According to WC, rock-salt PbTe in Fm-3m (+1% biaxial strain in the (001) plane) has a volume of 34 Å3/atom. Experimentally, unstrained PbTe (Fm-3m) has a volume of 33.61 Å³/atom (298 K, diffraction). At the GGA-PBEsol level, ZrTi3N4 in Imma shows a volume of 10 Å3/atom. At the WC level, MgPbSeTe in P3m1 (at 1.5 gigapascals) shows a volume of 33 Å3/atom. According to GGA-PBE, Sn4PbSeTe4 in I4mm has a volume of 33 Å3/atom. According to GGA-PBE, TiNbVN3 in Imm2 (+1.5% uniaxial strain along [100]) has a volume of 10 Å3/atom. According to GGA-PBE, WGeSi2O8 in Pm has a volume of 9 Å3/atom. According to r²SCAN, CdMgTe2 in P4/mmm has a volume of 27 Å3/atom. According to optB88-vdW, GeSi5 in P3m1 (+0.75% isotropic strain within the (0001) plane) has a volume of 21 Å3/atom. At the GGA-PBE level, ZB InP shows a volume of 26 Å3/atom. Experimentally, it has a volume of 25.41 Å³/atom (diffraction). At the GGA-PBE level, GaInN2 in P-4m2 shows a volume of 14 Å3/atom. According to GGA-PBEsol, GaScO3 in R-3 has a volume of 11 Å3/atom. At the GGA-PBE level, CuPt3 in Pmmm (+1.2% axial strain in the [001] direction) shows a volume of 15 Å3/atom. At the RPBE level, δ-TiN shows a volume of 10 Å3/atom. When TiN (Fm-3m) is measured, the volume is 9.49 Å³/atom (diffraction). At the GGA-PBE level, TiHfPb2O6 in Pmm2 (-1% isotropic strain within the (001) plane) shows a volume of 14 Å3/atom. According to DFT-LDA, ZrHfAs4 in Pmn21 has a volume of 18 Å3/atom. At the r²SCAN level, ReWTaP3 in Cm shows a volume of 15 Å3/atom. According to PBE+D3(BJ), Au2BrI in Amm2 (-2% biaxial strain in the (010) plane) has a volume of 27 Å3/atom. At the GGA-PBE level, AlMgSe2I in P2/m shows a volume of 29 Å3/atom. According to GGA-PBEsol, NiAs-type CrSb in P63/mmc (at 5 GPa) has a volume of 18 Å3/atom. As measured, CrSb (P63/mmc) at ambient pressure has a volume of 19.88 Å³/atom (diffraction). At the MEAM (force field) level, wurtzite AlN in P63mc (+3.6% axial strain in the [11-20] direction) shows a volume of 10 Å3/atom. Experimentally, unstrained AlN (P63mc) has a volume of 10.43 Å³/atom (diffraction). According to GGA-PBE, GaIn5As6 in Pm has a volume of 29 Å3/atom. At the rev-vdW-DF2 level, Cd3HgS2Te2 in P3m1 shows a volume of 31 Å3/atom. According to GGA-PBE, In4PAs3 in Pmm2 (+2.4% isotropic strain within the (001) plane) has a volume of 29 Å3/atom. According to BLYP, MoCrN2 in P-3m1 (+1.5% axial strain in the [1-100] direction) has a volume of 10 Å3/atom. According to PET-OMat-S (machine-learned potential), CoPdGeSi in P21 has a volume of 14 Å3/atom. According to PET-OMAD-S (machine-learned potential), TiHfSi2 in Pmn21 (-1.5% isotropic strain within the (001) plane) has a volume of 15 Å3/atom. According to CHGNet 0.3.0 (machine-learned potential), FeLa2LiO6 in R-3 (-1.2% isotropic strain within the (0001) plane) has a volume of 12 Å3/atom. At the PBE+D3(BJ) level, TiSn3Se8 in P2/m (+1.5% biaxial strain in the (100) plane) shows a volume of 25 Å3/atom. At the r2SCAN+D4 level, fcc Al (at 1.5 gigapascals) shows a volume of 15 Å3/atom. When Al (Fm-3m) at ambient pressure is measured, the volume is 16.41 Å³/atom (diffraction). At the GGA-PBEsol level, Pt6Mo2W in C2/m (-1.6% axial strain in the [001] direction) shows a volume of 15 Å3/atom. At the r²SCAN level, ZnCdSSe in P3m1 shows a volume of 24 Å3/atom. According to GGA-PBEsol, Ag2Y in P6/mmm has a volume of 21 Å3/atom.